Simulation summary

| formula | symmetry | system | method | computed lowest direct bandgap [eV] | experimental value |
|---|---|---|---|---|---|
| Cs2LiRhCl6 | P-3m1, trigonal | - | DFT (PBEsol) | 1.761 | - |
| Rb2PdHg2Cl8 | C2/m, monoclinic | +2.25% shear strain between [010] and [001] | mBEEF | 2.218 | - |
| Zn8SeTe7 | P3m1, trigonal | -1% biaxial strain in the (10-10) plane | DD-r²SCANH | 1.895 | - |
| LiTaTe2 | P63/mmc | - | DFT (PBEsol) | 0.998 | - |
| LAO | Imma, orthorhombic | on the lattice of YAlO3 | DD-r²SCANH | 6.007 | unstrained LaAlO3 (R-3c): band gap = 5.6 eV (single crystal, optical measurement) |
| NaIn2GaI4 | P2/m, monoclinic | +1.5% uniaxial strain along [001] | WC | 1.305 | - |
| AlSiCN | P3m1 | +3% biaxial strain in the (11-20) plane | mBJ | 4.514 | - |
| B4 magnesium selenide | - | -1.2% biaxial strain in the (10-10) plane | GW (G0W0 from r²SCAN) | 4.515 | unstrained MgSe (zinc blende, F-43m): band gap = 4.05 eV (300 K) |
| InAlS3 | R3m | +0.75% biaxial strain in the (0001) plane | M08-SO | 5.052 | - |
| delafossite AgAlO2 | R-3m | +3% shear strain between [0001] and [11-20] | r²SCANh | 4.089 | - |
| post-perovskite MgGeO3 | Cmcm | -1% biaxial strain in the (010) plane | HSE06 hybrid DFT | 4.949 | unstrained MgGeO3 (Pbca): optical gap = 5.68 eV (polycrystal, 295 K, diffuse reflectance) |
| Na2BaSiS4 | I-42m, tetragonal | - | HSE06 hybrid DFT | 3.974 | - |